1. cubic WSe3 (Pm-3m): r2SCAN highest zone-center phonon frequency of the computed cell 312.4 cm-1
2. rhombohedral CsBaSrO6I (R3): MACE-MPA-0 (machine-learned potential) ΔHf -1.8 eV per atom
3. SrAu2Sn (R-3m): SOGGA11 average DOS within approximately ±0.2 eV of the Fermi level 0.371 states/eV per atom, Fermi velocity averaged over the Fermi surface 8.853 10⁵ m/s
4. cubic Ta2NbPt (Fm-3m): LDA ΔHf -0.3 eV per atom
5. Ga3AlPBi3 (Pmm2), on the lattice of Ga3AlPSb3: HSE06 average DOS within approximately ±0.2 eV of the Fermi level 0.012 states/eV per atom
6. tetragonal Nb4Mn (I4/m), +1% (001) biaxial strain: PBEsol V/N 16 Å³/atom
7. orthorhombic Ba2BiInS5 (Cmc21): PET-MAD-S 1.6 (machine-learned potential) (remark: without LO-TO splitting) maximum zone-center phonon frequency (no LO-TO splitting) 340 cm-1
8. orthorhombic LiHSe (Ama2): PBEsol computed minimum direct band gap 2.502 eV
9. trigonal KAu3S2 (P-3m1): MS1 V/N 28 Å³/atom
10. trigonal Ni3Ga2Zn (P-3m1): r2SCAN ΔHf -0.3 eV per atom
11. monoclinic Ca2AlSn3Ge4 (Cm): PET-MAD-S 1.6 (machine-learned potential) (remark: doubtful: it relaxed to a cell whose proportions differ from the given one's by over 8%) compression modulus 45 GPa
12. TiWCN (I41md): HSE06 computed band gap 0.0 eV
13. tetragonal BaEu4Li (P4/mmm): r2SCAN computed band gap 0.0 eV
14. trigonal Cr2FeIr9 (P-3m1): MACE-MPA-0 (machine-learned potential) transverse elastic wave velocity in the polycrystal 3.446 km/s, θD from elastic constants 471.6 K
15. rhombohedral Pb5SSeTe3 (R3m): r2SCAN ΔHf -0.6 eV per atom
16. PtNi5 (P-6m2), +1.5% biaxial strain in the (0001) plane, other dimensions held: r2SCAN total magnetic moment per atom 0.7 μB/atom
17. rhombohedral LiCo2IO6 (R3): SevenNet-0 (machine-learned potential) (remark: doubtful: it relaxed to a cell whose proportions differ from the given one's by over 8%) compression modulus 77 GPa
18. L12 MnNi3 (Pm-3m), +1.6% equibiaxial strain in (001), other strain components zero: HSE12s average DOS within approximately ±0.2 eV of the Fermi level 0.348 states/eV per atom, spin polarization ratio near the Fermi energy -23.08 %, largest single-site spin moment (m_max) 4.259 μB [measured: unstrained MnNi3 (Pm-3m): ordered moment = 3.18 μB (for Mn, ordered alloy, average Mn moment)]
19. rhombohedral Sc2SeTe2 (R-3m): LDA lowest zone-center optical phonon frequency (negative if imaginary) 60.04 cm-1
20. monoclinic Ge2S3Se (Pm): HSE06 computed band gap 0.8 eV
21. rhombohedral KBrCl2 (R-3m): r2SCAN lowest zone-center optical phonon frequency (negative if imaginary) 59.97 cm-1
22. orthorhombic NH4At (Imm2), +1% (001) biaxial strain: PET-MAD-S 1.6 (machine-learned potential) V/N 18 Å³/atom
23. Ti3Sn2S5Se5 (P3m1), at 4 GPa: r2SCAN+SOC average DOS within approximately ±0.4 eV of the Fermi level 0.231 states/eV per atom
24. Bi2O2Se (I4/mmm), +1.2% shear strain between [100] and [001]: DD-PBE0 computed minimum direct band gap 1.795 eV
25. tetragonal TaVCrRu (P4mm): r2SCAN+rVV10 computed band gap 0.0 eV
26. trigonal Mg2SeTe (P3m1), P = 3 GPa: HSE06 V/N 28 Å³/atom
27. face-centered cubic Pt: WC average DOS within approximately ±0.2 eV of the Fermi level 1.808 states/eV per atom, Fermi velocity averaged over the Fermi surface 4.275 10⁵ m/s, direction-averaged Drude plasma frequency 8.772 eV, direction-averaged ρλ 3.477 10⁻¹⁶ Ω m² [measured: plasma energy = 5.15 eV (Drude fit by eye to infrared optical constants)]
28. rhombohedral Ga4NP2Sb (R3m): LDA (remark: doubtful: it includes the strain energy of another functional's geometry) ΔHf -0.1 eV per atom
29. TiIr2Ga (Fm-3m): MS-B86bl average DOS within approximately ±0.2 eV of the Fermi level 1.225 states/eV per atom, Fermi velocity averaged over the Fermi surface 1.880 10⁵ m/s
30. orthorhombic GeS2 (Fdd2): PBEsol (remark: without LO-TO splitting) maximum zone-center phonon frequency (no LO-TO splitting) 428 cm-1
31. GeTe2 (I4/mcm): PET-MAD-S 1.6 (machine-learned potential) highest zone-center phonon frequency of the computed cell 177.7 cm-1
32. orthorhombic Zr2Nb2CoIrSi4 (C222): PBEsol (remark: without LO-TO splitting) maximum zone-center phonon frequency (no LO-TO splitting) 522 cm-1